{"formula": "BaLa2ZrO6", "sg": "P2_1/c", "xc": "HSE06@PBE", "calculated lowest direct band-gap energy E_dir [eV]": 4.029}
{"formula": "GaAl2N3", "sg": "I-4m2", "measured": "GaAl2N3 (alloy, P63mc): band gap = 4.87 eV (film, optical transmittance and reflectance)", "xc": "GGA-PBEsol", "calculated lowest direct band-gap energy E_dir [eV]": 3.162}
{"formula": "WMoS3Se", "sg": "P3m1", "case": "-1% biaxial strain in the (0001) plane", "xc": "GLLB-SC", "calculated lowest direct band-gap energy E_dir [eV]": 1.562}
{"formula": "zincblende germanium carbide", "case": "+1% biaxial strain in the (001) plane", "xc": "GW (G₀W₀@PBE)", "calculated lowest direct band-gap energy E_dir [eV]": 3.963}
{"formula": "InGaAlN3", "sg": "P3m1", "case": "+1.5% biaxial strain in the (0001) plane", "xc": "GW (G₀W₀@PBE)", "calculated lowest direct band-gap energy E_dir [eV]": 1.694}
{"formula": "TaVO5", "sg": "Pm", "xc": "HSE06", "calculated lowest direct band-gap energy E_dir [eV]": 2.433}
{"formula": "ZrSnS4", "case": "sheet, +2.4% uniaxial strain in its plane, at right angles to a shortest lattice vector", "xc": "rev-vdW-DF2", "remark": "doubtful: the gap is so narrow that the bands may be crossed or inverted", "calculated lowest direct band-gap energy E_dir [eV]": 0.670}
{"formula": "Ga6AlN7", "sg": "C2/m", "case": "on the lattice of Sc6AlN7", "xc": "HSE06+D3(BJ)-ATM", "calculated lowest direct band-gap energy E_dir [eV]": 1.568}